Computed values

Crystal, Symmetry, System, Theory, Remark, Result, experimental value
tetragonal Ti₃Ge, "I4̄, #82", -, r²SCAN, -, atomic volume 16.8 Å³/atom, -
tetragonal V₂In, "I4/mmm, #139", -, r2SCAN+rVV10, -, atomic volume 16.1 Å³/atom, -
KInBr4, Pnna, -, r2SCANh, -, clamped-ion dielectric permittivity ε(∞) 2.84; lowest optical phonon frequency ω_opt(Γ) 18 cm^-1; highest Γ-point phonon frequency including LO–TO splitting 253 cm^-1, -
tetragonal ZnBe₃Te₄, "I4̄2m, #121", -, r²SCAN, -, r2SCAN high-frequency relative permittivity 7.13, -
orthorhombic CoNi₂B, "Pnma, #62", -, "r2SCAN+DMFT at 600 K with a fixed double counting, paramagnetic, with an assumed rate for phonons", -, electrical resistivity at 600 K from dynamical mean-field theory 77 micro-ohm cm, -
AuIn3O6, P-1, -, r²SCAN, -, "r2SCAN-BTE phonon thermal conductivity at 300 K, maximised over all directions 9.08 W/m-K", -
monoclinic SrAl₄O₇, "C2/c, #15", -, HSE, -, atomic volume 13.1 Å³/atom, volume 13.03 Å³/atom (diffraction)
tetragonal LiAlGeTe₄, "I4̄, #82", -, r²SCAN, -, atomic volume 32.9 Å³/atom, -
corundum-type In₂S₃, -, -, r2SCAN+rVV10 with independent particles and HSE06's gap, -, polarization anisotropy of the absorption onset 0.23 eV; IPA optical dielectric constant 7.49; theoretical maximum solar cell efficiency for a film 500 nm thick 18.9 %; abs. coeff. (589 nm) 1.92 per μm, In2S3 (I41/amd): electronic permittivity 6.5
koechlinite (Bi₂MoO₆), -, -, G0W0 with the Bethe-Salpeter equation (from r2SCAN), -, calculated optical gap E_opt from G_0W_0 plus the Bethe-Salpeter equation 3.26 eV; G0W0-BSE energy of the first direct exciton 3.31 eV; calculated electron–hole binding energy counted in the optical gap E_opt 0.47 eV, "band gap 2.56 eV (orthorhombic Aurivillius, powder, UV-vis diffuse reflectance)"
rock-salt ScN, -, "wavelength: 355, thickness: 2000, diameter: 80, bias: 5, gap: HSE06, bands: semilocal", "a photodiode's simulation (drift-diffusion, with HSE06's gap and AMSET on r2SCAN's bands)", -, QE (λ = 355 nm) 100 %, -
CsGdS4, P4/nbm, -, r²SCAN, without scattering by spins, "a-axis lattice thermal conductivity at 300 K (r2SCAN, phonon BTE) 3.14 W/m-K; b-axis κ_l at T = 300 K obtained by solving the BTE with the r²SCAN functional 3.14 W/m-K; lattice thermal conductivity κ_L in the c direction at 300 K from the phonon BTE with the r2SCAN functional 1.40 W/m-K; Tr(κ_L)/3 of the isotopically pure material at 300 K (BTE, r2SCAN functional) 2.57 W/m-K; r2SCAN-BTE phonon thermal conductivity at 300 K, maximised over all directions 3.14 W/m-K", -